r²SCAN+rVV10 gives RbVSe2 in P-1 a calculated electronic band gap of 0.46 eV. Experimentally, CeCu2Ge2 (I4/mmm) has a band gap of 0 eV (a metal, no gap). DFT (PBE) predicts that CeCu2Ge2 in I4/mmm has a calculated electronic band gap of 0.00 eV.